Computed values

Task: estimate the MACE-MPA-0+D3(BJ) (machine-learned potential) result for triclinic Hg2SnGeAsP3 (space group P1).
Answer: formation energy per atom 0.06 eV atom⁻¹

Task: estimate the TPSS result for tetragonal Rb4OBr2 (space group I4/mmm) (remark: doubtful: it includes the strain energy of another functional's geometry).
Answer: formation energy per atom -1.48 eV atom⁻¹

Q: What does HSE06+D3(BJ) give for monoclinic TiHf2TaSe8 (space group P2/m)?
A: The formation energy per atom is -1.28 eV atom⁻¹.

Task: estimate the HSE06 result for Na3TlI4 (space group Cmmm) (remark: doubtful: it includes the strain energy of another functional's geometry).
Answer: formation energy per atom -1.28 eV atom⁻¹

Q: What does r2SCAN give for trigonal ZrTi2Pt3Si3 (space group P3m1)?
A: The formation energy per atom is -1.08 eV atom⁻¹.

Task: estimate the PET-OMat-S (machine-learned potential) result for monoclinic Cs4CrSeS3 (space group Cm).
Answer: formation energy per atom -1.02 eV atom⁻¹

Q: What does HSE06+D3(BJ) give for a sheet of TaWReS6 (space group Cm) (1 layer) (remark: doubtful: it includes the strain energy of another functional's geometry)?
A: The formation energy per atom is -0.93 eV atom⁻¹.

Task: estimate the SG4 result for hexagonal ScAu5 (space group P-62m) (remark: doubtful: it includes the strain energy of another functional's geometry).
Answer: formation energy per atom -0.39 eV atom⁻¹

Task: estimate the optPBE-vdW result for rhombohedral MgCoO3 (space group R-3) (remark: doubtful: it includes the strain energy of another functional's geometry).
Answer: formation energy per atom -1.86 eV atom⁻¹

Task: estimate the HSE06 result for Mn2Fe3Co2 (space group C2/m) (remark: doubtful: it includes the strain energy of another functional's geometry).
Answer: formation energy per atom 0.00 eV atom⁻¹

Q: What does PBEsol give for orthorhombic Hf6MnVN2 (space group Amm2)?
A: The formation energy per atom is -0.75 eV atom⁻¹.

Task: estimate the LDA result for trigonal Ti2Ni3Cu (space group P-3m1).
Answer: formation energy per atom -0.37 eV atom⁻¹

Task: estimate the AM05 result for orthorhombic NbMoCo2Si2 (space group Pmn21) (remark: doubtful: it includes the strain energy of another functional's geometry).
Answer: formation energy per atom -0.72 eV atom⁻¹

Q: What does r2SCAN give for cubic Sb4SiS8 (space group F-43m)?
A: The formation energy per atom is -0.37 eV atom⁻¹.

Q: What does optB88-vdW give for triclinic Bi4Ta2O11 (space group P-1) (remark: doubtful: it includes the strain energy of another functional's geometry)?
A: The formation energy per atom is -2.16 eV atom⁻¹.

Task: estimate the MS0 result for Cd3MgZn2Se5Te (space group Cm) (remark: doubtful: it includes the strain energy of another functional's geometry).
Answer: formation energy per atom -0.72 eV atom⁻¹

Task: estimate the r2SCAN result for orthorhombic Cd3HgSe2S2 (space group Amm2).
Answer: formation energy per atom -0.63 eV atom⁻¹

Task: estimate the OFR2 result for orthorhombic HfAu5 (space group Cmmm) (remark: doubtful: it includes the strain energy of another functional's geometry).
Answer: formation energy per atom -0.27 eV atom⁻¹

Q: What does LDA give for a sheet of monoclinic V2O5 (space group P21/c) (1 layer) (remark: doubtful: it includes the strain energy of another functional's geometry)?
A: The formation energy per atom is -2.39 eV atom⁻¹.

Q: What does HSE06 give for orthorhombic BaPb4Se5 (space group Immm)?
A: The formation energy per atom is -0.93 eV atom⁻¹.

Q: What does MACE-MPA-0 (machine-learned potential) give for monoclinic YSc3Al2N6 (space group Cm)?
A: The formation energy per atom is -1.55 eV atom⁻¹.

Q: What does r2SCAN+rVV10 give for tetragonal YC2 (space group I4/mmm)?
A: The formation energy per atom is -0.44 eV atom⁻¹.
Measurements on it find a formation enthalpy of -91 kJ/mol (Knudsen effusion mass spectrometry at 2270-2550 K).

Task: estimate the mBEEF result for tetragonal NbRu3Ge2 (space group P4/mmm) (remark: doubtful: it includes the strain energy of another functional's geometry).
Answer: formation energy per atom -0.35 eV atom⁻¹

Q: What does SCAN+rVV10 give for hexagonal ScPd6Ge2 (space group P-62m)?
A: The formation energy per atom is -0.62 eV atom⁻¹.

Q: What does LDA give for Mg4Pt5Al (space group P4/mmm) (remark: doubtful: it includes the strain energy of another functional's geometry)?
A: The formation energy per atom is -0.89 eV atom⁻¹.

Q: What does WC give for Sr2HfBiO6 (space group P21/c) (remark: doubtful: it includes the strain energy of another functional's geometry)?
A: The formation energy per atom is -2.69 eV atom⁻¹.

Task: estimate the LDA result for monoclinic TlGeF2Br (space group P21/m) (remark: doubtful: it includes the strain energy of another functional's geometry).
Answer: formation energy per atom -1.66 eV atom⁻¹

Task: estimate the LDA result for AlB2P2As (space group C2) (remark: doubtful: it includes the strain energy of another functional's geometry).
Answer: formation energy per atom -0.20 eV atom⁻¹

Q: What does MACE-MPA-0 (machine-learned potential) give for hexagonal TiPdAl (space group P63/mmc)?
A: The formation energy per atom is -0.68 eV atom⁻¹.

Task: estimate the HSE06 result for SrNi4In2 (space group I4/mcm) (remark: doubtful: it includes the strain energy of another functional's geometry).
Answer: formation energy per atom -0.16 eV atom⁻¹

Task: estimate the PBEsol result for cubic TaNi2Ga (space group Fm-3m).
Answer: formation energy per atom -0.39 eV atom⁻¹

Q: What does LDA give for a sheet of trigonal Cr2PdTe6 (space group P-31m) (1 layer) (remark: doubtful: it includes the strain energy of another functional's geometry)?
A: The formation energy per atom is -0.02 eV atom⁻¹.